{"compound": "IrGe", "space_group": "Pnma", "method": "r²SCAN", "cell volume per atom [A^3/atom]": 15.7, "experimental value": "volume = 15.37 Å³/atom (diffraction)"}
{"compound": "Li₄Zr₉N₁₂", "space_group": "C2/m", "system": "(001) surface", "method": "r²SCAN", "E_vac − E_F [eV]": 1.31}
{"compound": "Ti4P3", "space_group": "I-43d", "system": "(100) surface", "method": "r²SCAN", "surface formation energy [J m-2]": 1.55}
{"compound": "La₃ThO₆I", "space_group": "C2/m", "method": "r²SCAN", "Wulff-averaged surface energy [J m-2]": 0.43, "surface area fraction of the dominant form on the equilibrium crystal shape [%]": 37, "flatness of the equilibrium crystal habit": 1.35, "elongation of the Wulff polyhedron": 1.37, "Wulff crystal sphericity": 0.81, "formation energy of a 5 nm nanoparticle [eV per atom]": -3.549}
{"compound": "La2MgSiO6", "space_group": "R-3", "system": "ion: H, by: interstitial, directions: 3", "method": "a search for hops corrected in HSE06 (with a learned potential, which alone relaxed some or all structures)", "3D migration barrier of interstitial H (HSE06) [eV]": 0.33}
{"compound": "ScZrRu₂", "space_group": "Fm3̄m", "system": "(331) surface", "method": "r²SCAN", "surface formation energy [J m-2]": 2.46}
{"compound": "wurtzite aluminum antimonide", "method": "r2SCAN+rVV10", "D_calc [g/cm3]": 4.23, "formation energy with respect to competing phases [meV per atom]": 7, "energy of cohesion [eV per atom]": 3.50, "experimental value": "AlSb (F-43m): density = 4.26 g/cm³ (300 K); AlSb (ZnS type, F-43m): cohesive energy = 160 kcal/mol (atomization enthalpy at 298 K, thermochemical cycle)"}
{"compound": "Li2Co12Ni7", "space_group": "P3m1", "method": "a learned potential, on slabs that it relaxed and DFT didn't", "mean surface energy γ of the equilibrium morphology (slabs relaxed by ML force field, not by DFT) [J m-2]": 1.57, "relative area of the predominant {hkl} family on the equilibrium crystal shape (ECS), from MLIP-optimized slabs without DFT reoptimization [%]": 52, "flatness of the Wulff polyhedron based on surface slabs relaxed only with a machine-learned force field": 2.19, "elongation of the equilibrium crystal shape from slabs relaxed with a machine-learned potential rather than DFT": 1, "sphericity Ψ of the Wulff construction from slabs optimized with a machine-learned interatomic potential and not with DFT": 0.79}